C3H10CuO8 (P-1): theory against experiment

Volume: measured: 8.66 Å³/atom (293 K, diffraction) | calculated: r2SCAN+rVV10 8.25 Å³/atom